Within PBEsol, Rh (Fm-3m) is found to have a volume of 13.5 Å³/atom. Experimentally, it has a volume of 13.75 Å³/atom (diffraction).
rhombohedral ordered Zn0.5Hg0.5Se0.5Te0.5 (#160) was studied in Stillinger-Weber (force field) (remark: without LO-TO splitting), where its highest phonon wavenumber at q = 0 (without LO–TO splitting) equals 306 1/cm.
trigonal TaTiC (#156) was studied in PBE, where its volume equals 13.5 Å³/atom.
Within PBEsol, rhombohedral Ta3W3Al2 (#155) is found to have a unit-cell edge length a of 7.148 Å, a c of 8.717 Å, a density of 14.83 g/cm^3 and an average distance from each atom to its closest neighbor of 2.595 Å.
Within MS2, 4H-elemental silver (started as P63/mmc) is found to have a density of electronic states g(E) within roughly 0.2 eV on either side of the Fermi level of 0.273 states/eV per atom.
Within PBEsol, cubic MgCNi3 (#221) (-3% biaxial strain in the (001) plane, other dimensions held) is found to have a density of electronic states g(E) within roughly 0.2 eV on either side of the Fermi level of 0.828 states/eV per atom, a direction-averaged Drude plasma frequency of 3.536 eV, an ab-plane unscreened plasma frequency of 3.554 eV, a c-axis Drude plasma frequency of 3.500 eV, an orientationally averaged ρλ figure of merit of 10.41 10⁻¹⁶ Ω m² and a ρλ figure of merit for basal-plane transport of 10.49 10⁻¹⁶ Ω m². As measured, unstrained MgCNi3 (Pm-3m) has a plasma energy of 2.11 eV (polycrystal, 300 K, Drude-Lorentz fit to infrared conductivity).
Within BLYP, La2O2Se (P-3m1) (+2.25% uniaxial strain along [0001]) is found to have a volume of 22.1 Å³/atom. In experiments on unstrained La2O2Se (P-3m1), the volume is 20.44 Å³/atom (diffraction).
L12 YPt3 was studied in SevenNet-l3i5 (machine-learned potential), where its min. optical phonon freq. at Γ (imag. as negative) equals 101.4 1/cm.
wurtzite AlN (P63mc) (at 1.5 GPa) was studied in r2SCAN, where its volume equals 10.3 Å³/atom. As measured, AlN (P63mc) at ambient pressure has a volume of 10.43 Å³/atom (diffraction).
Within r2SCAN, rock-salt YS (Fm-3m) (at 1.5 GPa) is found to have a volume of 20.8 Å³/atom. In the lab, YS (Fm-3m) at ambient pressure shows a volume of 20.65 Å³/atom (diffraction).
Within PBEsol, CaMg2As2 (P-3m1) (remark: without LO-TO splitting) is found to have a highest phonon wavenumber at q = 0 (without LO–TO splitting) of 278 1/cm.
tetragonal TaRuNiAl (#99) was studied in r2SCAN, where its min. optical phonon freq. at Γ (imag. as negative) equals 132.6 1/cm.
Within r2SCAN, hexagonal VTa3N4 (#187) is found to have a C44 of 240.3 GPa, a Poisson's ratio νH in the Hill approximation of 0.208, an aggregate compressional wave velocity VP of 7.249 km/s, a vt (polycrystal) of 4.402 km/s and a θD from elastic constants of 666.3 K.
Within PET-OMAD-S (machine-learned potential), alpha-sodium cobalt oxide is found to have a K0 of 152 GPa.
rock salt magnesium selenide (#225) was studied in PBEsol, where its isotropic shear modulus μ (Hill approximation) equals 44.38 GPa, its Young's modulus E in the Hill approximation equals 108.5 GPa, its C11 equals 127.3 GPa, its C12 equals 33.96 GPa and its C44 equals 42.92 GPa.
TiWTaAl (F-43m) was studied in PBE, where its volume equals 16.4 Å³/atom.
rhombohedral CaCN2 (calcium cyanamide) (#166) (at 4 GPa) was studied in PBEsol (remark: doubtful), where its electron effective mass m* equals 0.60 m₀.
WTiC2 (P-4m2) was studied in SCAN, where its enthalpy of formation equals 0.02 eV/atom.
A15 triniobium tin was studied in r2SCAN, where its enthalpy of formation equals -0.23 eV/atom. Experimentally, NbSn0.3333 (alloy, Pm-3n) has a formation enthalpy of -21.59 kJ/mol (298 K, Knudsen effusion mass spectrometry at high temperature).
Within PBEsol, rock-salt NaCl (Fm-3m) is found to have an isotropic shear modulus μ (Hill approximation) of 15.64 GPa, a Young's modulus E in the Hill approximation of 39.25 GPa, a C11 of 56.99 GPa, a C12 of 11.46 GPa and a C44 of 12.12 GPa. When it is measured, the shear modulus is 14.7 GPa (halite, 298 K), the Young's modulus is 39.98 GPa (single crystal), the C11 is 48.6 GPa (NaCl type, single crystal), the C12 is 12.7 GPa (single crystal, 298 K, adiabatic) and the C44 is 12.6 GPa (single crystal, 298 K, adiabatic).
tetragonal ordered Sc0.25Ga0.25Al0.5N (#99) was studied in SevenNet-l3i5+D3(BJ) (machine-learned potential), where its K0 equals 226 GPa.
alpha-LiFeO2-type lithium indium oxide (-1% biaxial strain in the (001) plane) was studied in PET-OMAD-S (machine-learned potential), where its elastic strain energy equals 1.651 meV/atom and its average of the two in-plane principal stresses (tension taken as positive) equals -2.381 GPa.
Within PBEsol, hexagonal tungsten carbide (+2% biaxial strain in the (0001) plane) is found to have a density of electronic states g(E) within roughly 0.2 eV on either side of the Fermi level of 0.162 states/eV per atom, a mean Fermi velocity ⟨vF⟩ of 5.156 10⁵ m/s, a direction-averaged Drude plasma frequency of 3.367 eV, an ab-plane unscreened plasma frequency of 3.583 eV, a c-axis Drude plasma frequency of 2.889 eV and an orientationally averaged ρλ figure of merit of 23.48 10⁻¹⁶ Ω m².
cristobalite-type BPO4 (I-4) (+1.5% biaxial strain in the (110) plane) was studied in PBEsol+D3, where its elastic strain energy equals 2.635 meV/atom and its average of the two in-plane principal stresses (tension taken as positive) equals 2.775 GPa.
fluorite-type barium chloride (at 4 GPa) was studied in LDA, where its volume equals 27.9 Å³/atom. As measured, BaCl2 (Fm-3m) at ambient pressure has a volume of 32.95 Å³/atom (diffraction).
rhombohedral BaCO3 (barium carbonate) (#160) (+1.5% uniaxial strain along [0001]) was studied in PBE+D3(BJ), where its volume equals 15.3 Å³/atom. Experiment gives unstrained BaCO3 (Pnma) a volume of 15.23 Å³/atom (298 K, diffraction).
tetragonal TaW (#123) (3 + 3 superlattice) was studied in PBEsol, where its basal-plane ρe-ph at room temperature equals 8.139 μΩ·cm, its ρph(300 K) along c equals 12.25 μΩ·cm, its electron-phonon coupling constant λ equals 0.473 and its electronic mean free path ℓ at room temperature equals 9.333 nm.
rutile hafnia was studied in GW (G0W0@PBE), where its theoretical Eg^dir equals 5.530 eV. Experiment gives HfO2 (phase not stated) a smallest direct gap of 5.9 eV.
InAl2P2As (I-4m2) (-3% biaxial strain in the (001) plane) was studied in PBE+D3(BJ), where its theoretical energy band gap equals 1.27 eV.
rhombohedral CsICl2 (caesium dichloroiodide) (#166) was studied in r2SCAN, where its unit-cell edge length a equals 6.341 Å, its c equals 12.44 Å, its density equals 3.802 g/cm^3 and its average distance from each atom to its closest neighbor equals 2.833 Å. When CsICl2 (R-3m) is measured, a = 6.326, c = 12.212 Å (diffraction) and the density is 3.86 g/cm³.
beta-lithium nitride (#194) was studied in PBE+D4, where its volume equals 8.5 Å³/atom. Measurements on Li3N (P6/mmm) find a volume of 11.36 Å³/atom (diffraction).
Within r2SCAN, trigonal Ru2Rh (#164) is found to have a bulk resistivity at room temperature of 9.2 μΩ·cm.